Calculated properties

Formula & Space group & System & Theory & Remark & Result & expt. \\
\hline
As1 In3 P2 & P4mm & - & DFT (r2SCAN) & - & volume 22.2 Å³/atom & - \\
trigonal lithium niobate & - & - & PET-MAD-S 1.6 (machine-learned potential) & - & volume 10.5 Å³/atom & volume 10.62 Å³/atom (300 K, diffraction) \\
Ge5C & P-62m & neutral C vacancy, 36-atom cell & GFN1-xTB (tight binding) & - & density of states within about 0.4 eV of the Fermi level 0.203 states/eV per atom & - \\
pseudobrookite-type magnesium dititanate & - & (001) facet, t$_{film}$ = 10.1 Å & DFT (PBE) & - & electron affinity 3.93 eV & - \\
Bi1 S4 Sb3 Se2 & Pm & - & MACE-MPA-0 (machine-learned potential) & doubtful: it includes the strain energy of another functional's geometry & formation energy -0.26 eV/atom & - \\
S1 Se1 Sn2 & Pmn2$_{1}$ & neutral selenium vacancy, supercell size: 32 atoms & rVV10 & - & mean outward shift of the defect site's first shell of neighbours -0.386 Å; largest shift of a host atom 0.494 Å & - \\
As2 In3 P1 & P3m1 & (11$\bar{2}$0) facet, t$_{film}$ = 8.6 Å & DFT-LDA & doubtful: it includes the strain energy of another functional's geometry & surface energy 0.66 J/m2 & - \\
CdHgZnS3 & Imm2 & (010) surface, 4.0 Å film & PBE0@PBE & - & calculated smallest direct gap 3.463 eV & - \\
alpha-LiAlO2 & R-3m & - & DFT (PBEsol) & - & lattice constant a 2.802 Å; lattice constant c 14.19 Å & a = 2.799, c = 14.18 Å (α) \\
Li11Mg & P-6m2 & neutral Mg-on-Li antisite (site 1 of 6), 48-atom cell, Li-rich & MACE-MPA-0 (machine-learned potential) & - & formation energy -0.10 eV & - \\
Al1 Ga1 In2 O6 & R3 & neutral gallium vacancy, 40-atom cell, chemical potentials of the pure elements & SevenNet-l3i5 (machine-learned potential) & - & formation energy 8.20 eV & - \\
AlInGa4Sb6 & Cm & - & MACE-MPA-0+D3(BJ) (machine-learned potential) & - & bulk modulus 53 GPa & - \\
Mo2 S1 Te3 & Cm & atomically thin sheet, 2-layer-thick film & rVV10 & - & cleavage energy 0.47 J/m2 & - \\
Al2 Ga3 In1 Sb6 & Cm & - & DFT (PBEsol) & - & formation energy 0.02 eV/atom & - \\
Al1 La1 Te3 & I$\bar{4}$m2 & barium-for-lanthanum substitution, 1 in every 5 substituted & DFT (PBEsol) & - & substitution energy 0.89 eV & - \\
La3ScO6 & R3 & - & DFT (PBE) & - & density 5.783 g/cm³; mean distance to the nearest neighbour 2.232 Å; lattice constant a 6.031 Å; lattice constant c 15.25 Å; mean distance from La to its 6 nearest neighbours 2.458 Å & - \\
Ag1 Te1 Tl1 & Pnma & (010) facet, t$_{film}$ = 9.9 Å & DFT (PBEsol) & - & calculated band gap 1.20 eV & - \\
As1 In4 P3 & P$\bar{4}$3m & - & GFN1-xTB (tight binding) & - & volume 26.9 Å³/atom & - \\
Na3As-type rubidium antimonide & - & (0001) facet, t$_{film}$ = 11.1 Å & revPBE+D3(BJ) & - & calculated band gap 0.36 eV & Rb3Sb (cubic): band gap 1.0 eV (p-type) \\
delta-tungsten mononitride & P$\bar{6}$m2 & (11$\bar{2}$0) facet, t$_{film}$ = 7.1 Å & DFT (PBEsol) & - & mean distance to the nearest neighbour 2.123 Å; distance between the film's outermost nuclei 5.551 Å; shortest distance between two atoms 2.086 Å & - \\
orthorhombic perovskite barium zirconium sulfide & - & (001) facet, t$_{film}$ = 3.5 Å & HSE06@PBE & - & electron affinity 3.40 eV & - \\
PdNiGe & P4/nmm & neutral Ni vacancy, 24-atom cell & DFT-LDA & - & density of states within about 0.4 eV of the Fermi level 0.240 states/eV per atom & - \\
Hf1 Mo1 N2 & P$\bar{6}$m2 & (11$\bar{2}$0) facet, t$_{film}$ = 7.4 Å & DFT (PBE) & - & work function 4.06 eV & - \\
sodium chloride (NaCl) & - & (001) facet, t$_{film}$ = 14.0 Å & DFT (PBEsol) & - & ionization energy 6.70 eV & NaCl (Fm-3m): ionisation energy 8.54 eV (photoelectric threshold) \\